Computed values

Crystal, lab value, Theory, Electron-phonon resistivity at 300 K [μΩ cm]
kotulskite (PdTe), "resistivity = 61.7 μΩ cm (NiAs-type hexagonal, single crystal, 300 K, four-probe resistivity)", DFT-r2SCAN, 29.3